Simulation summary

Calculations on cubic ZrO2 (space group Fm-3m) with r²SCAN+rVV10 yield a volume of 11 Å³/atom. In experiments on it, the volume is 10.99 Å³/atom (diffraction).

Calculations on TaPF (space group P3m1) with PBE+D3(BJ) yield a volume of 16 Å³/atom.

With DFT (PBEsol), we obtain for HfO6Sc2Sr (space group Imm2, no. 44) (-0.75% biaxial strain in the (001) plane) a volume of 12 Å³/atom.

With revPBE, we obtain for Li2O6PTa (space group R3, no. 146) a volume of 9 Å³/atom.